Calculated properties

c-silicon, substitutional Tc atom (Tc_Si), charge 0, spin 1/2, about D2d symmetry, nucleus: Si with 3 Si at 2.36 Å and 1 Tc at 2.37 Å, 2.37 Å from the atom with the most spin, mean of 4 alike | DD-PBE0 on HSE06 geometries | spin density integrated over the atom's Voronoi cell -0.003 electrons
the first transition state in the aqueous cleavage of the Si-O bond of SiF3-OPO(OH)2 (a cluster model of phosphosilicate glass) by acid hydrolysis with H3O⁺, 3 further explicit waters, etchant at 1 mol/L, associative path; at this point: Si-O forms | B3LYP-D4/C-PCM | distance between the central Si and the leaving O 1.628 Å | absolute value of the imaginary frequency 106 1/cm | length of the forming Si–O bond 2.211 Å | ∠(forming bond, bond to LG) 80 deg
trigonal Nb2N (diniobium nitride) (space group P-31m, No. 162), Nb-site Ni (Ni_Nb) | r²SCAN (remark: not checked against measurements) | Ni impurity formation energy, referenced to bulk Ni and bulk Nb 2.44 eV
clean (111) facet of Cu, reaction [C2H5O]* + MoO2Cl2 → Cl* + [C2H5O]MoO2Cl at a full inhibitor layer of ethanol (bound by EtOH → C2H5O* + ½ H2; 4.7 per nm²), 1.48 nm² supercell, gas pressure 10 Pa | transition-state theory on rev-vdW-DF2//r²SCAN+rVV10 (remark: not checked against measurements; a higher saddle may lie on the way; with estimated vibrations) | k_B T² d ln k/dT for the reaction from the adsorbed state at 400 °C 0.68 eV | log k (base 10, k in s⁻¹) for the surface reaction from the adsorbed state at 400 °C 8.2 | log10 of the back-reaction rate constant in s⁻¹ at 400 °C 10.7 | log10 of the reaction probability at 400 °C -0.1
gas-phase reaction Rh(Me-amd)(CO) + H2O → RhH(Me-amd)(OH)(CO), Me-amd: N,N'-dimethylacetamidinate | ωB97M-V//ωB97X-D3(BJ) (remark: this method missed its lab check on activation energies) | enthalpy barrier at 298 K with respect to the free reactants on the singlet potential energy surface 21.7 kJ/mol
Al(CH3)2Cl2(ads) → Al(CH3)2Cl(ads) + Cl(ads) on Al-terminated θ-phase CuAl2(001) | RPBE//rev-vdW-DF2 | activation barrier relative to the adsorbed reactant 0.14 eV
the aqueous equilibrium [In(H2O)6]³⁺ + C4H4O5²⁻ ⇌ [In(C4H4O5)(H2O)3]⁺ + 3 H2O, ligand, in any protonation state: L-malate | r²SCAN-D4/SMD//B3LYP-D4 with no outer waters (remark: the same calculation in ωB97M-V/SMD missed its lab check; the method's mean absolute error on like measurements is 8.8 log units) | log10 of the association constant at 25 °C 19.3
adsorbed Pd atom on Pd-terminated Pd2Si(11-20) (Fe2P structure), bulk-truncated surface, most stable termination | PBEsol + transition-state theory with r²SCAN vibrations (remark: the same calculation in r2SCAN missed its lab check on pure metals' adatoms; the vibrations may not be converged with the k-points; this ideal face wouldn't be stable in equilibrium; the crystal distorts easily, so it may depend on the cell; may be far off, as the crystal is nearly unstable; an unusually small prefactor, for which the harmonic approximation is untested) | log10 D of the defect itself, not weighted by its concentration, in cm²/s at 300 °C along [001] -12.9
decomposition of adsorbed cyclo[CH(SiH)CHCHCHCH] to adsorbed cyclo[CH(Si)CHCHCHCH] and adsorbed H on Si-terminated IrSi(011) (cell axes b < a < c) | optB88-vdW//rev-vdW-DF2 (remark: the same calculation in rev-vdW-DF2 missed its lab check) | activation barrier relative to the adsorbed reactant 0.26 eV
RhO(CH2CHCH2) adsorbed on the Rh(111) surface | r²SCAN+rVV10//rev-vdW-DF2 (remark: the same calculation in rev-vdW-DF2 missed its lab check; the slab's lower magnetic state isn't used) | formation energy w.r.t. Rh(s) + CH4(g) + H2O(g) + H2(g) 3.50 eV
the gas-phase dissociative ionization e⁻ + AlMe(OEt) → AlMe⁺ + OEt + 2 e⁻ | PBE0-D3(BJ)//ωB97X-D3(BJ) (remark: not checked against measurements; a structure keeps a stray imaginary mode) | thermochemical threshold E_th(0 K) 10.93 eV
clean (110) facet of W, reaction MoCl5 → MoCl5* (between the inhibitors) at a full inhibitor layer of C6H6 (bound by C6H6 → C6H5* + ½ H2; 2.7 per nm²), slab cell with a surface area of 1.48 nm² | optB88-vdW//r²SCAN+rVV10 (remark: not checked against measurements; the inhibitors move aside, over an unknown barrier) | reaction energy to the adsorbed products, relative to the separated reactants -1.76 eV
Ga-Zn-O in the amorphous phase (Ga:Zn at. ratio 2:1), O atom (neighbours Ga at 1.87 Å (which has 4 O), Zn at 2.00 Å (5 O), Zn at 2.00 Å (3 O), Ga at 2.33 Å (5 O); H at 2.22 Å; 2.22 Å from the defect) at an O vacancy holding one H (charge -1; as H on metal; the missing O was bonded to 2 Ga and 1 Zn; nearest metals Ga at 1.3 Å, Ga at 2.0 Å, Zn at 2.1 Å, Ga at 3.1 Å and Ga at 3.3 Å) | LAK on r²SCAN geometries (remark: such values missed their lab check; a learned potential made the glass; metals trap two of the electrons, and in HSE06 such forms are almost never as stable as charge +1) | C_Q (e²qQ/h) of ¹⁷O 4.52 MHz | quadrupole asymmetry parameter η 0.51
Ga–O bond cleavage in Ga(OH)2(H2O)-OGa(OH)2(H2O) (a cluster model of Ga2O3) by H2PO4⁻ in aqueous solution, pathway with the entering group first bound to the metal, at 1 M etchant with 3 more explicit waters | PBE0-D3(BJ)/SMD//B3LYP-D4 (remark: this method missed its lab check; the change with temperature is unreliable; the metal has fewer neighbors than in many solids, so may react far more easily than its film; the metal may hold too few waters; ωB97M-V's barriers on metals are below measured ones; forms with a further bridge, which can be much lower, were left out) | log10(k_Eyring/s⁻¹) per bond at 80 °C with 1 mol/L etchant 8.4 | log10(k_Eyring/s⁻¹) per bond at 160 °C with 1 mol/L etchant 9.1
cubic CoSi2 (cobalt disilicide) (space group Fm-3m, No. 225), fluorite, under uniaxial compressive stress in the [100] direction | r²SCAN | E (small strain) 143 GPa
amorphous TiO2 film surface with an areal OH density of 4.1/nm², H2O adsorbed on a full inhibitor layer of butylphosphonic acid (bound by BuPO3H2 + OH* → PC4H10O3* + H2O; 3.4 per nm²), slab cell with a surface area of 1.46 nm² | optB88-vdW//r²SCAN+rVV10 (remark: r2SCAN+rVV10 missed its lab check on layers' densities and losses; one patch of a glass that a learned potential made) | molecular adsorption energy (negative if bound) -0.70 eV
Al2O3-covered Si(001), Al atom (bonded to 6 O at 1.82 to 2.28 Å; 3.7 Å into the amorphous Al2O3 from the interface) in a stack | PBEsol ΔSCF on HSE06 geometries (remark: atoms' shifts narrowly missed their lab check; one small model of the interface; the frozen core made Al's shifts 12% off in test molecules) | Al 2p CLS vs. mean BE inside a-Al2O3 0.09 eV | initial-state Al 2p CLS (vs. a-Al2O3 interior average) 0.31 eV | final-state contribution to the Al 2p core-level shift relative to the mean line inside the amorphous Al2O3 -0.22 eV
CH3NCH(a) → CH2NCH(a) + H(a) on the Ir(111) facet | harmonic transition-state theory on RPBE//rev-vdW-DF2 | log10 of the rate constant of the forward reaction in s⁻¹ at 200 °C 2.7 | log10 of the rate constant of the forward reaction in s⁻¹ at 300 °C 4.3 | log10 of the rate constant of the forward reaction in s⁻¹ at 400 °C 5.5 | base-10 logarithm of the per-site reverse rate constant in s⁻¹ at 300 °C and unit coverages 6.3
the gas-phase reaction ZrCl3(OEt) → ZrCl3(OH) + C2H4 | transition-state theory on CCSD(T)//PBE0-D3(BJ) (remark: not checked against measurements) | lg(k∞/s⁻¹) at T = 200 °C -14.9 | lg(k∞/s⁻¹) at T = 300 °C -9.9 | lg(k∞/s⁻¹) at T = 400 °C -6.3
gaseous GeClBr3⁻, doublet, anion of: tribromochlorogermane | ωB97X-D3(BJ) | Ge Hirshfeld charge 0.20 e | Cl Hirshfeld charge -0.26 e | minimum Hirshfeld charge on a single Br atom -0.34 e | most positive Hirshfeld charge on a single Br atom -0.26 e | spin population (Hirshfeld) of the germanium atom 0.31 | spin population (Hirshfeld) of the chlorine atom 0.06
Al(CH3O)Cl(a) → AlCl(a) + CH3O(a) at the Al-terminated Al3Ta(110) surface | harmonic transition-state theory on RPBE//rev-vdW-DF2 (remark: the saddle has no imaginary mode on a rigid slab) | log10 of the rate constant of the forward reaction in s⁻¹ at 200 °C 4.5 | log10 of the rate constant of the forward reaction in s⁻¹ at 300 °C 5.9 | log10 of the rate constant of the forward reaction in s⁻¹ at 400 °C 6.9 | base-10 logarithm of the per-site reverse rate constant in s⁻¹ at 300 °C and unit coverages 12.1
hcp Co (space group P63/mmc) | rev-vdW-DF2 (remark: only collinear orders in a small cell were searched) | M_tot per f.u. 1.58 Bohr magnetons | maximum on-site magnetic moment 1.58 Bohr magnetons [expt.: ordered moment = 1.71 μB (powder, for Co)]
polar Pca2₁ ZrO2 containing Y on 6.25% of cation sites together with compensating O-site vacancies on 1.56% of O sites, (001) thin film, in-plane biaxial strain -2%, one Zr30Y2O63 quasirandom supercell, homogeneous ferroelectric switching along the polar/spacer layer-exchange path | r²SCAN+rVV10 (remark: not checked against measurements) | ferroelectric switching barrier 37.2 meV per formula unit | end-point energy difference of the switching path (final minus initial) at fixed dopant arrangement 22.3 meV per formula unit | P_s along c (ΔP/2) 53.2 μC/cm2
the gas-phase reaction MoO → Mo + O | a collision-limit estimate on ωB97M-V//PBE0-D3(BJ) (remark: not checked against measurements) | log10 of the upper-bound first-order rate constant (s⁻¹) in the high-pressure limit at 200 °C -39.8 | log10 of the upper-bound first-order rate constant (s⁻¹) in the high-pressure limit at 300 °C -30.2 | log10 of the upper-bound first-order rate constant (s⁻¹) in the high-pressure limit at 400 °C -23.5
aqueous-phase ligand exchange between [Zr(OH)4(H2O)2] and C2H4O3 yielding [Zr(C2H2O3)(OH)2(H2O)3] + H2O, ligand, in any protonation state: glycolate | r²SCAN-D4/SMD//B3LYP-D4 with 12 explicit outer waters (remark: not checked against measurements, and ωB97M-V/SMD's mean absolute error on binding constants is 1.8 log units) | decadic logarithm of K_eq at 25 °C 9.7
amorphous Si3N4 with 4.3 NH2 and 4.3 NH per nm², tricarbonyl(cycloheptatriene)molybdenum adsorbed on a full inhibitor layer of acetic acid (bound by AcOH + NH2* → C2H3O2* + NH3; 4.3 per nm²), 1.16 nm² cell | rev-vdW-DF2//r²SCAN+rVV10 (remark: not checked against measurements; one patch of a glass that a learned potential made; the slab has a lower form) | molecular adsorption energy (negative if bound) -0.76 eV
Ti(NH2)Br3 adsorbed on N/Ti-terminated TiN(100) | rev-vdW-DF2 | net atoms-in-molecules (AIM) charge of the adsorbate -0.74 e | work function change upon adsorption at one adsorbate per 1.07 nm² 0.91 eV | highest harmonic wavenumber of the adsorbate 3447 1/cm
isolated neutral N–Mg atom pair, lowest electronic state found, unrestricted calculation | scalar-relativistic r²SCAN | ⟨S^2⟩ at 0.07 Å separation 0.75 | ⟨S^2⟩ at 0.1 Å separation 0.75 | ⟨S^2⟩ at 0.125 Å separation 0.75 | ⟨S^2⟩ at 0.15 Å separation 0.75 | ⟨S^2⟩ at 0.2 Å separation 0.76 | ⟨S^2⟩ at 0.25 Å separation 0.76
amorphous InGaZnO_x (In/Ga/Zn molar ratio 4/2/3), O atom (bonded to 2 In, 1 Ga and 1 Zn; 2.77 Å from the defect) at an O vacancy holding one H (charge +1; as H on metal; the missing O was bonded to 2 In and 2 Zn; nearest metals In at 2.0 Å, Zn at 2.2 Å, In at 2.3 Å, Zn at 2.6 Å and In at 3.4 Å) | r²SCAN (remark: not checked against measurements; a learned potential made the glass; without the cell's charged background, about 0.2 eV higher per unit of positive charge; with the core hole its sign may differ) | initial-state O 1s core-level binding energy shift relative to the O average in the defect-free film 0.51 eV | O 1s BE shift (initial state only, same atom, defective minus pristine) 0.08 eV
amorphous In-Ga-Zn oxide (In:Ga:Zn = 1:1:4), O atom (bonded to 1 Ga and 2 Zn; to 1 Ga and 3 Zn without the defect; 3.29 Å from the defect) at interstitial H (charge -1; as H on metal; nearest metals In at 1.8 Å, Ga at 2.4 Å, Zn at 2.6 Å, Zn at 2.7 Å and Ga at 3.3 Å) | r²SCAN (remark: such values missed their lab check; a learned potential made the glass; usually not the lowest form at this charge) | C_Q (e²qQ/h) of ¹⁷O 2.88 MHz | quadrupole asymmetry parameter η 0.20
tetragonal Al3V (vanadium trialuminide) (space group I4/mmm, No. 139), exchange of a host Al atom with a neighboring Al vacancy, 2.65 Å hop from the Al 4d site to a symmetry-equivalent site, Δr = (-0.5, 0.5, 0) in fractional coordinates, D022 phase | r²SCAN (remark: not checked against measurements) | energy barrier E_b 0.53 eV
monoclinic hafnium oxide, O-site C (C_O), charge +3, spin 1/2, on the O site with 3 Hf at a mean 2.08 Å, about C1 symmetry, nucleus: C with 2 O at 1.38 to 1.40 Å and 3 Hf at 2.31 to 2.63 Å, part of the defect and with the most spin | r²SCAN on HSE06 geometries (remark: in a test radical the isotropic part was over 25% off the all-electron value) | A_iso(¹³C) 141 MHz | ¹³C anisotropic hyperfine parameter b (A∥ = a + 2b) 62.2 MHz